Computed values

Q: What does HISS give for the Al1 Hf2 Si2(100) surface [Immm] (7.7 Å thick film)?
A: The DOS within ~0.2 eV of EF is 0.360 states/eV per atom.

Q: What does GGA-PBEsol give for Pu1 Rh3 [R-3m] (remark: doubtful: a missing or small moment may come from starting with too little spin, or none)?
A: The V/N is 15.2 A^3/atom.
Experiment gives Pu1 Rh3 (Pm-3m) a volume of 16.11 Å³/atom (diffraction).

Q: What does MACE-MPA-0 (machine-learned potential) give for silver metaborate (AgBO2) [C2/c]?
A: The formation energy from the elements is -1.62 eV per atom.

Q: What does r2SCAN+SOC give for C1 Ga1 Hf2 [P63/mmc]?
A: The DOS within ~0.2 eV of EF is 0.270 states/eV per atom.

Q: What does GGA-PBEsol give for ordered Mg0.4Cd0.6Te [Imm2]?
A: The V/N is 33.8 A^3/atom.

Task: estimate the PET-MAD-S 1.6 (machine-learned potential) result for As1 S5 Sc4 Y2 [P1].
Answer: shear modulus (VRH average) 51.89 GPa, VRH Young's modulus 131.1 GPa, maximum phonon frequency at Γ (simulation cell) 319.2 cm^-1, mixing enthalpy with respect to C2/m Sc6AsS5 and C2/m Y6AsS5 19.40 meV/atom, ν_VRH 0.263 and longitudinal sound velocity vl (polycrystalline) 6.175 km s⁻¹

Q: What does GGA-PBEsol give for a neutral V(Al) center (site 1 of 2) in dhcp aluminum (36-atom supercell)?
A: The DOS within ~0.4 eV of EF is 0.384 states/eV per atom.

Task: estimate the PET-OMat-S (machine-learned potential) result for Ga2 Pd1 Ru1 [Fm-3m].
Answer: bulk modulus 162 GPa

Task: estimate the GAM result for the In3 Mg3 Ni1 Rh2(10-10) surface [P-62m] (19.6 Å thick film).
Answer: work function Φ 3.99 eV

Q: What does GGA-PBEsol give for the (001) surface of CoPd2 [Immm] (16.2 Å film)?
A: The surface energy is 2.09 J/m².

Task: estimate the rVV10 result for a Zn(Hg) center in Cd1 Hg2 S3 [C2] (1-in-8 replacement).
Answer: substitution energy E_sub -0.82 eV

Task: estimate the HSE03 result for Y2LuScO6 [P21/c].
Answer: calculated Eg 5.73 eV

Q: What does GGA-PBEsol give for NaO [P-6m2]?
A: The a is 3.685 Å, the c-axis lattice parameter is 4.350 Å, the ρ is 2.531 g/cm³, the ⟨dNN⟩ is 1.976 Å and the average distance between Na and its 6 nearest neighbours is 2.406 Å.
In experiments on NaO (hexagonal, P-62m), the density is 2.6 g/cm³.

Task: estimate the r²SCAN result for the (11-20) surface of ScZrSnC [P63mc] (5.0 Å film).
Answer: work function Φ 3.23 eV

Q: What does MACE-MPA-0 (machine-learned potential) give for Au1 Mg1 P1 [P3m1]?
A: The shear modulus (VRH average) is 16.52 GPa, the VRH Young's modulus is 46.00 GPa, the C11 is 106.2 GPa, the C12 is 72.84 GPa, the C13 is 41.36 GPa and the C33 is 120.7 GPa.

Task: estimate the HSE result for a sheet of BiAsSe3 [R3m] (1 layer).
Answer: calculated minimum direct band gap 1.631 eV

Q: What does r²SCAN give for Cs substituting for Rb in RbLaTl2Br6 [R3] (1 in 4)?
A: The a is 8.338 Å, the c-axis lattice parameter is 21.16 Å, the ⟨d⟩ from the doped site to its 6 NNs is 3.570 Å and the change in average atomic volume is 0.986 %.

Task: estimate the rev-vdW-DF2 result for a neutral V(Ge) center in Ge1 W1 Zr1 [Pnma] (24-atom supercell, elemental reference states).
Answer: energy of formation 3.34 eV

Task: estimate the GGA-PBEsol result for a neutral Se-on-Sn antisite (site 2 of 2) in Sn2GeSe3 [P3m1] (24-atom cell, from the pure elements).
Answer: energy of formation 1.87 eV

Task: estimate the optB86b-vdW result for Br substituting for S (site 7 of 8) in HfNbSn2S8 [P3m1] (1 in 24) (remark: doubtful: the cells may differ in a second way, such as a distortion that only some of them made, so their differences needn't come from the stated change).
Answer: DOS within ~0.4 eV of EF 0.307 states/eV per atom

Q: What does GGA-PBEsol give for Bi substituting for Ti in K2TiNbO6 [P4mm] (1 in 4)?
A: The DOS within ~0.4 eV of EF is 0.405 states/eV per atom, the spin polarization near EF is -23.64 %, the total spin magnetic moment of the cell is 2.192 μB and the maximum spin magnetic moment on a single atom is 0.275 μB.

Task: estimate the GGA-PBEsol result for a Ge(Sb) center in Al3 Ga1 N2 Sb2 [Cmm2] (1-in-8 replacement).
Answer: substitution energy E_sub 0.22 eV

Q: What does rVV10 give for Pt1 Te5 [P2/m]?
A: The DOS within ~0.2 eV of EF is 0.276 states/eV per atom.

Task: estimate the HSE result for a Te(S) center (next to 2 Cu and 2 Pt) in Cu1 Pt2 S4 [P-1] (1-in-24 replacement).
Answer: calculated largest energy gap near the Fermi level 0.918 eV and calculated gap between the highest occupied and lowest unoccupied levels 0.918 eV

Q: What does GGA-PBEsol give for Ge substituting for C in Mn3SnC [Pm-3m] (1 in 8)?
A: The DOS within ~0.4 eV of EF is 0.865 states/eV per atom, the spin polarization near EF is -23.20 % and the maximum spin magnetic moment on a single atom is 1.198 μB.

Q: What does rev-vdW-DF2 give for S2 Sn2 Te4 Ti1 [C2/m]?
A: The V/N is 27.4 A^3/atom.

Task: estimate the BEEF-vdW result for the (11-20) surface of Pt2AgCu4 [R3m] (6.7 Å film) (remark: doubtful: it includes the strain energy of another functional's geometry).
Answer: surface energy 1.49 J/m²

Task: estimate the r2SCAN+rVV10 result for the Au2 In1 Sb1(100) surface [Pmmn] (8.8 Å thick film).
Answer: work function Φ 4.53 eV

Task: estimate the r2SCAN+rVV10 result for the Co3 Fe1 Pd2(10-10) surface [P-3m1] (4.5 Å thick film).
Answer: DOS within ~0.2 eV of EF 0.756 states/eV per atom, spin polarization near EF -63.45 % and maximum spin magnetic moment on a single atom 3.095 μB

Task: estimate the PET-MAD-S 1.6 (machine-learned potential) result for Ba3RaF8 [Pm-3m].
Answer: bulk modulus 59 GPa

Task: estimate the optB88-vdW result for Ag1 F1 Pb1 Se1 [P4/nmm] (remark: doubtful: it includes the strain energy of another functional's geometry).
Answer: formation energy from the elements -1.15 eV per atom

Q: What does MACE-MPA-0 (machine-learned potential) give for Ba1 O8 Ru2 [C2/m] (remark: without LO-TO splitting)?
A: The maximum zone-center phonon frequency (no LO-TO splitting) is 865 cm^-1.